Computed values

crystal; symmetry; system; method; remark; result; measured
ZrTe2; -; sheet, -0.5% uniaxial strain along a shortest lattice vector; PBE; -; work function φ 4.81 eV; -
Mg3Cu2O4Cl2; I4/mmm, tetragonal; P = 6 GPa; LDA; -; average volume per atom 11.3 Å³/atom; -
SnGe2S3; Cm; -; LDA; -; average volume per atom 20.6 Å³/atom; -
GeSi7; R3, rhombohedral; under biaxial strain of -1.5% in the (0001) plane; PBEsol; -; "E(ε) − E(0) 4.863 meV atom⁻¹; average in-plane stress (tensile positive) -2.850 GPa"; -
Cd6S2Se3Te; P31m, trigonal; +2.4% [0001] uniaxial strain, lateral dimensions fixed; MACE-MPA-0 (machine-learned potential); -; "E(ε) − E(0) 3.792 meV atom⁻¹; uniaxial tensile stress (negative in compression) 1.681 GPa"; -
AgGaOS; P3m1, trigonal; P = 2.5 GPa; PBEsol; doubtful; average vF 2.731 10⁵ m/s; -
molybdenum rhenium sulfide Mo3ReS8; P-6m2, hexagonal; -; optB86b-vdW; -; density of states within about 0.4 eV of the Fermi energy 0.261 states/eV per atom; -
rhenium molybdenum sulfide ReMoS4; -; ultrathin sheet; PBEsol; -; valence band maximum below the vacuum level 4.73 eV; -
ScLaLuAlO6; R3, rhombohedral; -; r2SCAN; doubtful: it includes the strain energy of another functional's geometry; ΔHf -3.70 eV per atom; -
Mo2SeS3; -; ultrathin sheet, uniaxial strain of +2.4% parallel to the shortest primitive vector; HSE06@PBE; -; calculated VBM–CBM gap 2.18 eV; -
Cd3SeTe2; I-4m2, tetragonal; -3.6% uniaxial deformation along [100]; r2SCAN; -; calculated Eg^dir 0.897 eV; -
Pt2Ni2GeSi3; Pm, monoclinic; -; PBE; -; ΔHf -0.52 eV per atom; -
Ti2CN; R-3m; +2.4% uniaxial strain along [1-100]; PBE; -; "density of states within about 0.2 eV of the Fermi energy 0.343 states/eV per atom; average vF 5.795 10⁵ m/s; E(ε) − E(0) 7.663 meV atom⁻¹; uniaxial tensile stress (negative in compression) 10.50 GPa"; -
sodium lanthanum zirconium oxide NaLaZr2O6; Imm2, orthorhombic; under +5.4% shear between [010] and [001]; PBE; -; "mean nearest-neighbour (NN) spacing 2.153 Å; d_min(La–first shell) 2.365 Å; maximum first-shell La–neighbour separation r_max 2.474 Å"; -
barium zirconium titanium oxide Ba2ZrTiO6; P4/mmm, tetragonal; under biaxial strain of +1% in the (100) plane; PBEsol; -; frequency of the lowest Γ-point optical mode (negative values denote imaginary frequencies) -307.2 cm⁻¹; -
Hf2GeSiO8; I-4m2, tetragonal; -; MACE-MPA-0 (machine-learned potential); -; average volume per atom 11.4 Å³/atom; -
CuVTeSe; Pmm2, orthorhombic; -; MACE-MPA-0 (machine-learned potential); doubtful: it relaxed to a cell whose proportions differ from the given one's by over 8%; average volume per atom 25.2 Å³/atom; -
β-Si3N4; P63/m; -2.4% biaxial strain in the (10-10) plane; RPBE; -; average volume per atom 10.4 Å³/atom; unstrained Si3N4 (P63/m): volume 10.39 Å³/atom (200 K, diffraction)
Sb2FeAlO6; C2/m, monoclinic; -; HSE06; -; calculated VBM–CBM gap 0.00 eV; -
alpha-Ti; P63/mmc; -0.5% biaxial strain in the (0001) plane; PBE; -; "cell parameter a 2.919 Å; cell parameter along the c axis 4.661 Å; mass density 4.622 g cm⁻³; mean nearest-neighbour (NN) spacing 2.876 Å; d_min(Ti–first shell) 2.876 Å; maximum first-shell Ti–neighbour separation r_max 2.919 Å"; "unstrained Ti (α, P63/mmc): a = 2.951, c = 4.684 Å; unstrained Ti (α, hexagonal, P63/mmc): density 4.5 g/cm³"
MgZnSi2O6; Cm; +0.5% biaxial strain in the (100) plane; PBE0@PBE; -; calculated VBM–CBM gap 6.37 eV; -
sodium tantalum niobium oxide Na2TaNbO6; R3, rhombohedral; -; PBE; doubtful; reciprocal of the direction-averaged inverse hole effective mass 2.507 m_e; -
chromium manganese oxide CrMn3O8; C2/m, monoclinic; +1.6% [001] uniaxial strain, lateral dimensions fixed; PBE; -; "density of states within about 0.4 eV of the Fermi energy 0.298 states/eV per atom; spin polarization near the Fermi level -45.16 %; maximum site-projected spin moment 2.548 μB; E(ε) − E(0) 1.831 meV atom⁻¹; uniaxial tensile stress (negative in compression) 4.428 GPa"; -
Ti-Ta-Al compound Ti3Ta2Al11; P4mm, tetragonal; +3.6% uniaxial deformation along [100]; PBEsol; -; "density of states within about 0.4 eV of the Fermi energy 0.431 states/eV per atom; E(ε) − E(0) 9.964 meV atom⁻¹; uniaxial tensile stress (negative in compression) 5.665 GPa"; -